DFT-r2SCAN predicts that monoclinic Al10 O19 Si2 (Pm) has an ε(0) of 6.4.
r²SCAN and HSE06 predicts that T′-Nd2CuO4 (I4/mmm) has an ε(0) of 16.3. As measured, it has a static permittivity of 19.3 (single crystal, in the basal plane, 300 K, infrared reflectance).